DFT results

When monoclinic Al5GaP2Sb4 [#8] (+4.5% uniaxial strain along [010]) is calculated with mBJ, the theoretical band gap is 0.88 eV.
When monoclinic SnGe3O7 [#5] is calculated with MACE-MPA-0+D3(BJ) (machine-learned potential) (remark: without LO-TO splitting), the highest zone-center phonon frequency is 787 cm⁻¹.
We ran r2SCAN+D3(BJ) on orthorhombic Cs2S3 [#36] (remark: doubtful: it includes the strain energy of another functional's geometry) and found that its formation energy is -1.09 eV per atom.
We ran DFT (PBEsol) on TlBiCl4 [Cmmm] and found that its mean electron effective mass is 0.49 electron masses.
When trigonal ZnMgO2 [#156] (-3% biaxial strain in the (10-10) plane) is calculated with r2SCAN meta-GGA, the lowest optical phonon at the zone centre (negative if imaginary) is 83.29 cm⁻¹, the mean electronic relative permittivity is 3.691 and the long-wavelength refractive index (mean over directions) is 1.921.
We ran DFT (PBE) on monoclinic ZrAl6SrO12 [#5] (-3% biaxial strain in the (100) plane) and found that its mean electron effective mass is 2.77 electron masses.
We ran WC on CaMnFeP2 [I-4m2] and found that its density of states within about 0.2 eV of the Fermi level is 0.875 states/eV per atom.
When trigonal GaInCu2O4 [#164] is calculated with DFT (PBEsol) (remark: doubtful), the bulk modulus is 156 GPa.
We ran DFT-LDA on cubic Rb2Te [#225] and found that its density is 3.496 g/cm³, its mean distance to the nearest neighbour is 3.584 Å, its lattice constant a is 8.278 Å and its mean distance from the Rb site to its 4 nearest neighbours is 3.584 Å. Experiment gives Rb2Te (Fm-3m) a = 8.49 Å (powder). Experiment gives Rb2Te (phase not stated) a density of 3.62 g/cm³ (pycnometric).
We ran r2SCAN meta-GGA on orthorhombic MnNa2RbO3 [#62] and found that its net magnetic moment is 0.57 μB per atom.
We ran DFT (PBE) on monoclinic Nb4AsP3 [#5] (-2.4% uniaxial strain along [010]) and found that its longest distance from P to its first shell of neighbours is 2.579 Å and its mean transverse strain is 0.621 %.
We ran PBE+D3(BJ) on orthorhombic SnMo3S8 [#25] (+2.4% biaxial strain in the (010) plane, other dimensions held) and found that its mean distance to the nearest neighbour is 2.441 Å, its shortest distance from Mo to its first shell of neighbours is 2.408 Å and its longest distance from Mo to its first shell of neighbours is 2.476 Å.
When monoclinic ScLuSi2O7 [#15] is calculated with mBJ, the hole mass (harmonic mean over directions) is 2.696 m_e.
We ran LAK on Mn2ZrTiO6 [R3] (+1.5% biaxial strain in the (0001) plane) and found that its net magnetic moment is 0.00 μB per atom.
When GeSi2O6 [C222] (-0.5% biaxial strain in the (001) plane) is calculated with rigid-ion Morse (force field), the volume is 14.8 Å³ per atom.
We ran DFT (PBEsol) on Cd3ZnS2Se2 [R3m] (+1.5% biaxial strain in the (11-20) plane) and found that its volume is 25.4 Å³ per atom.
When trigonal GaIn3Se3S [#156] (+2% biaxial strain in the (0001) plane, other dimensions held) is calculated with r2SCAN+D3(BJ), the mean distance to the nearest neighbour is 2.589 Å, the shortest distance from In to its first shell of neighbours is 2.552 Å and the longest distance from In to its first shell of neighbours is 2.797 Å.
When monoclinic NbScO4 [#4] is calculated with GW (G0W0@PBE), the theoretical smallest direct gap is 4.044 eV. Measurements on NbScO4 (monoclinic wolframite-type, P2/c) find a band gap of 4.8 eV (powder, UV-vis diffuse reflectance).
We ran r2SCAN meta-GGA on tetragonal SnMn3O [#115] and found that its theoretical band gap is 0.00 eV.
We ran DFT (PBEsol) on Ga3P2As [P3m1] and found that its volume is 20.9 Å³ per atom.
When rhombohedral NbWC2 [#166] is calculated with AM05, the density of states within about 0.2 eV of the Fermi level is 0.428 states/eV per atom and the mean Fermi velocity is 6.971 10⁵ m/s.
When tetragonal Al2YLaO6 [#123] is calculated with HSE06@PBE, the theoretical band gap is 4.92 eV.
We ran DFT (PBEsol) on rhombohedral ZrAl2MgO6 [#155] (at 3 GPa) and found that its theoretical smallest direct gap is 3.689 eV.
When orthorhombic V2TiHfO8 [#35] (+2.4% uniaxial strain along [100]) is calculated with DFT (PBE), the longest distance from V to its first shell of neighbours is 2.048 Å and the mean transverse strain is -0.760 %.